* MnZn3SeTe3 (Amm2, No. 38), P = 4 GPa: PBEsol volume 25.1 A^3/atom
* LiGaO2 (P63/mmc, No. 194): vdW-DF-C09 volume 11.1 A^3/atom [expt.: LiGaO2 (Pna21): volume = 10.75 Å³/atom (diffraction)]
* LuTaO4 (Pmn21), on the lattice of ScTaO4: PBE (remark: doubtful) directionally averaged hole effective mass (harmonic mean) 4.750 m0
* anatase TiO2 (I41/amd), -2.4% uniaxial strain along [001]: GFN1-xTB (tight binding) theoretical energy gap 1.72 eV [expt.: unstrained TiO2 (anatase, I41/amd): band gap = 3.29 eV]
* TlHg3 (Pm-3m), on the lattice of MgHg3: PBE mean density of states in a window of roughly ±0.2 eV centred on E_F 0.273 states/eV per atom
* Te (Cmmm, No. 65): PBE+D3(BJ) crystal density 6.782 g/cm³, nearest-neighbor distance averaged over all atoms 3.142 angstrom, a-axis lattice constant 4.318 angstrom, b 4.605 angstrom, c 3.142 angstrom, minimum distance from Te to any other atom 3.142 angstrom [expt.: Te (hexagonal chains, P3121): density = 6.25 g/cm³ (298 K)]
* FeSbS4 (P-6m2): r²SCAN net magnetic moment μ 0.38 Bohr magnetons per atom
* CaLuScTe2Se2 (P2/m): PBEsol (remark: without LO-TO splitting) highest optical phonon frequency at Γ 243 1/cm